We ran GGA-PBEsol on LuTa3O9 (P2_1/m) ((100) in-plane biaxial strain of -2.25%) (remark: doubtful) and found that its orientationally averaged effective hole mass (harmonic average) is 1.660 m_e.
As measured, unstrained ScAuSn (F-43m) has a volume of 22.04 Å³/atom (diffraction). When half-Heusler ScAuSn (+1.5% uniaxial strain parallel to [001]) is calculated with GGA-PBE, the atomic volume is 23.1 Å³/atom.
We ran DFT-LDA on ordered PbZr0.5Ti0.5O3 (Pmm2) (remark: doubtful: it includes the strain energy of another functional's geometry) and found that its E_form is -2.70 eV per atom.
We ran GGA-PBEsol on ordered AlSb0.5As0.5 (P-4m2) and found that its elastic stiffness constant C13 is 46.39 GPa, its elastic stiffness constant C33 is 91.84 GPa, its elastic stiffness constant C44 is 42.20 GPa, its νH is 0.272, its Vickers hardness (empirical model) is 5.010 GPa and its longitudinal sound speed in the polycrystalline material is 5.145 km s⁻¹.
We ran GGA-PBE on GaBP2 (R3m) and found that its K0 is 104 GPa.
We ran GGA-PBEsol on ordered Zn0.5Cd0.5Fe2O4 (F-43m) (remark: not the ground state) and found that its average DOS within approximately ±0.4 eV of the Fermi level is 0.923 states/eV per atom, its spin polarisation near the Fermi level is -10.11 % and its largest on-site spin moment is 3.502 Bohr magnetons.
We ran LDA (VWN) on AgCuPtSn (F-43m) and found that its average DOS within approximately ±0.2 eV of the Fermi level is 0.338 states/eV per atom and its Fermi velocity averaged over the Fermi surface is 9.725 10⁵ m/s.
We ran PET-OMat-S (machine-learned potential) on AgZn2GaO4 (P2/m) (at 6 GPa) and found that its atomic volume is 11.3 Å³/atom.
When In5AlAs2Sb4 (P3m1) is calculated with GGA-PBE, the E_form is -0.15 eV per atom.
When Mg5ZnO6 (Cmmm) (under an applied pressure of 2.5 GPa) is calculated with r²SCAN, the electron effective mass is 0.35 m_e.
We ran GGA-PBEsol on Cs2CuAlI6 (P4/mmm) and found that its average DOS within approximately ±0.2 eV of the Fermi level is 0.139 states/eV per atom.
When RuMnO4 (Pmmm) ((001) in-plane biaxial strain of -1%) is calculated with GGA-PBEsol, the magnetization M is 0.01 μ_B/atom.
When PdNi4Si10 (Immm) is calculated with GGA-PBEsol, the average DOS within approximately ±0.4 eV of the Fermi level is 0.301 states/eV per atom.
In experiments on Ba2FeMoO6 (Fm-3m), the ordered moment is 4.1 μB (for Fe, 10 K, neutron powder diffraction). We ran GGA-PBEsol on Ba2FeMoO6 (P4/mmm) and found that its average DOS within approximately ±0.2 eV of the Fermi level is 0.275 states/eV per atom, its spin polarisation near the Fermi level is -32.31 % and its largest on-site spin moment is 3.350 Bohr magnetons.
We ran GGA-PBEsol on InGaAlN3 (Cmc2_1) (under an applied pressure of 10 GPa) and found that its electron effective mass is 0.20 m_e.
When NaMo3O9 (P6/mmm) is calculated with PET-OMAD-S (machine-learned potential), the elastic stiffness constant C44 is 48.23 GPa.